DFT results

Al2NP [P3m1, no. 156] / PBEsol / single-crystal elastic constant C44 48.84 GPa / Poisson's ratio (Voigt–Reuss–Hill average) 0.295 / theoretical Vickers hardness (H_v, empirical model) 8.382 GPa / polycrystalline longitudinal sound velocity 8.337 km/s / transverse acoustic velocity v_T in polycrystalline form 4.494 km/s / Debye temperature from elastic wave velocities 606.4 K
Fe2PtNi [P2/m] / MACE-MPA-0 (machine-learned potential) / ΔH_f -0.07 eV per atom
ordered InGa0.5Al0.5S3 [Cm, no. 8] / PBE+D3 / average electron effective mass 0.17 m0
Ca6BiSiN2 [Fm-3m, no. 225] / SCAN / atomic volume 22.6 Å^3/atom
NbMo [Cmmm], +2.25% shear strain between [010] and [100] / PBEsol / density of states N(E) averaged over approximately E_F ± 0.2 eV 0.611 states/eV per atom / average electron speed at the Fermi level 7.801 10⁵ m/s / strain-induced change in total energy 1.426 meV/atom / shear stress 1.241 GPa
BaMg2PAs [P4mm, no. 99] / PBE / ΔH_f -0.88 eV per atom
WMoSe3Te [P3m1], -0.75% uniaxial strain along [11-20] / PBE0 / calculated minimum direct energy gap 1.894 eV
ordered Ba0.5Ca0.5O [P-6m2, no. 187] / PBE / average electron effective mass 0.66 m0
Hf2SSe3 [P3m1] / GW (G0W0@PBE) / calculated E_gap 0.99 eV [measured: Hf2SSe3 (alloy, P-3m1): band gap 1.35 eV (300 K, optical absorption edge)]
PbSn9 [C2, no. 5] / r2SCAN (remark: doubtful: it includes the strain energy of another functional's geometry) / ΔH_f 0.12 eV per atom
ordered Hf0.5Zr0.5MoSi [Pmc21, no. 26] / PET-OMat-S (machine-learned potential) / isotropic shear modulus μ (Hill approximation) 107.6 GPa / E_Hill 268.4 GPa / Poisson's ratio (Voigt–Reuss–Hill average) 0.248 / polycrystalline longitudinal sound velocity 6.131 km/s / transverse acoustic velocity v_T in polycrystalline form 3.550 km/s / Debye temperature from elastic wave velocities 458.1 K
KSn2AsBr2 [P-6m2, no. 187], shear strain of +3.6% between the [0001] and [11-20] directions / PBEsol / lowest optical-branch frequency at the BZ center (negative for an imaginary mode) 45.86 1/cm
RuCoSi4 [P4/mmm, no. 123] / PBE (remark: without LO-TO splitting) / maximum zone-center phonon frequency (no LO-TO splitting) 370 1/cm
CaAl2HfO6 [P4/mmm, no. 123] / LDA / calculated E_gap 2.09 eV
BaScIr6Si4 [P6/mmm, no. 191] / PBEsol / calculated E_gap 0.00 eV
ordered Ta0.5Nb0.5Sb [Pc, no. 7] / SevenNet-0+D3(BJ) (machine-learned potential) (remark: without LO-TO splitting) / maximum zone-center phonon frequency (no LO-TO splitting) 236 1/cm